Simulation summary

Calculations on Hf1 S1 Se5 Sn2 [Cm] with DFT-LDA (remark: doubtful: the gap is so narrow that the bands may be crossed or inverted) yield a calculated direct band gap of 0.392 eV.
As measured, bulk GaAs (F-43m) has a band gap of 1.42 eV (300 K, bulk). Calculations on a zinc blende gallium monoarsenide(110) slab (thickness t = 14.1 Å) with HSE06@PBE yield a calculated direct band gap of 1.544 eV.
Calculations on a (110)-oriented surface of thortveitite (scandium pyrosilicate) (thickness t = 15.2 Å) with HSE yield a calculated direct band gap of 6.184 eV.
Calculations on As2 Be1 Sn1 [R3m] with BLYP+D3(BJ) (remark: doubtful: the gap is so narrow that the bands may be crossed or inverted) yield a calculated direct band gap of 0.115 eV.
With HSE, we obtain for a sheet of Cu2WS2Se2 [Cmm2] (2 layers) a calculated direct band gap of 2.287 eV.
Calculations on a Co2 Hf1 Sb2 Ti1(11-20) slab [R3m] (thickness t = 4.2 Å) with HSE (remark: doubtful: the step to a band edge, which was taken from another method's bands, may not hold here) yield a calculated direct band gap of 0.840 eV.
With GGA-PBE, we obtain for Al2 N3 Y1 [P-3m1] a calculated direct band gap of 1.484 eV.
Measurements on NaBiS2 (alloy, Fm-3m) find a band gap of 1.4 eV (nanostructure, optical absorption). With PBE+D3(BJ), we obtain for a (11-20)-oriented surface of NaBiS2 (sodium bismuth disulfide) [R-3m] (thickness t = 4.1 Å) a calculated direct band gap of 2.518 eV.
When bulk PbTe (rocksalt, Fm-3m) is measured, the smallest direct gap is 0.32 eV (300 K). With GGA-PBE, we obtain for a rock salt lead monotelluride(110) slab [Fm-3m] (thickness t = 13.9 Å) a calculated direct band gap of 0.927 eV.
With HSE, we obtain for a Pb5 S4 Te1(010) slab [C2/m] (thickness t = 8.6 Å) a calculated direct band gap of 1.944 eV.
With PBE+SOC, we obtain for an Al2 As2 Ga1 P1(010) slab [Imm2] (thickness t = 18.0 Å) a calculated direct band gap of 1.573 eV.
With PBE+D3(BJ), we obtain for a 2D slab of Cd1 Ge1 I4 [Pm] (layer count 3) a calculated direct band gap of 2.339 eV.
With HSE, we obtain for a half-Heusler yttrium platinum bismuth(110) slab (thickness t = 11.9 Å) (remark: doubtful: the step to a band edge, which was taken from another method's bands, may not hold here) a calculated direct band gap of 0.211 eV.
With PBE0@PBE, we obtain for a scheelite hafnium germanate(001) slab (thickness t = 5.3 Å) a calculated direct band gap of 6.154 eV.
Calculations on the (010) surface of In2GaAs2Sb [Cm] (4.3 Å film) with GGA-PBEsol yield a calculated direct band gap of 1.419 eV.
Calculations on a Be1 O2 Zn1(11-20) slab [P3m1] (thickness t = 5.9 Å) with DFT-LDA yield a calculated direct band gap of 2.878 eV.
In the lab, Cs1 Ga1 Se3 (P21/c) shows an optical gap of 2.17 eV (at an unstated temperature, by diffuse reflectance, on a powder). With PBE0@PBE, we obtain for a Cs1 Ga1 Se3(010) slab [P21/c] (thickness t = 12.8 Å) a calculated direct band gap of 3.644 eV.
In experiments on bulk LiGaS2 (Pna21), the band gap is 3.93 eV (300 K, optical absorption). With GGA-PBE, we obtain for a (11-20)-oriented surface of LiGaS2 (lithium gallium disulfide) [R3m] (thickness t = 7.2 Å) a calculated direct band gap of 3.102 eV.
Calculations on a sheet of SnPtSSe3 [Pm] (1 layer) with DFT-LDA yield a calculated direct band gap of 1.139 eV.
Calculations on a Ge5 Si1(010) slab [Imm2] (H-passivated thin film, t = 12.0 Å) with HSE06@PBE yield a calculated direct band gap of 1.533 eV.
Calculations on the (11-20) surface of SnPb2SeTe2 [P-3m1] (8.9 Å film) with r²SCAN yield a calculated direct band gap of 1.083 eV.
Measurements on bulk SnO2 (rutile, P42/mnm) find a band gap of 3.8 eV (powder, UV-vis-NIR diffuse reflectance). With HSE06@PBE, we obtain for a (0001)-oriented surface of SnO2 (tin(IV) oxide) [P3121] (thickness t = 6.4 Å) a calculated direct band gap of 2.951 eV.
Experimentally, ZnO (F-43m) has a band gap of 3.27 eV (zinc blende). With GGA-PBEsol, we obtain for ZnO (zinc monoxide) [F-43m] a calculated direct band gap of 0.590 eV.
Experiment gives bulk ZnSe (F-43m) a band gap of 2.6 eV (0 K). Calculations on the (110) surface of zinc-blende ZnSe [F-43m] (10.0 Å film) with r²SCAN yield a calculated direct band gap of 2.328 eV.
In experiments on GaSe (P-6m2), the smallest direct gap is 2.13 eV (ε, single crystal, 4.2 K, magneto-optical absorption). Calculations on GaSe [P-6m2] with HSE06@PBE yield a calculated direct band gap of 1.525 eV.
Experiment gives bulk SnS2 (CdI2 type, P-3m1) a smallest direct gap of 2.88 eV (single crystal, forbidden direct transitions, optical absorption). With HSE06@PBE, we obtain for a 2D slab of 1T-stannic sulfide (layer count 3) a calculated direct band gap of 2.521 eV.
Measurements on bulk Al2O3 (α (sapphire), R-3c) find a band gap of 8.8 eV. With PBE+D3, we obtain for a theta-aluminum(III) oxide(100) slab (thickness t = 22.9 Å) a calculated direct band gap of 4.550 eV.
With rev-vdW-DF2, we obtain for a 2D slab of Mo2 S3 Se1 [P21/m] (1-layer-thick film) a calculated direct band gap of 1.668 eV.
With GGA-PBE, we obtain for an Al1 As1 In1 P1(11-20) slab [R3m] (thickness t = 10.3 Å) a calculated direct band gap of 1.142 eV.
With GGA-PBE, we obtain for the (010) surface of Ga4PAs2Sb [Cm] (6.2 Å film) a calculated direct band gap of 0.568 eV.
Calculations on a Cd1 S2 Zn1(11-20) slab [P3m1] (thickness t = 5.9 Å) with GGA-PBEsol yield a calculated direct band gap of 2.218 eV.
Calculations on a Cd3 S2 Se1(11-20) slab [P3m1] (thickness t = 6.4 Å) with HSE yield a calculated direct band gap of 2.592 eV.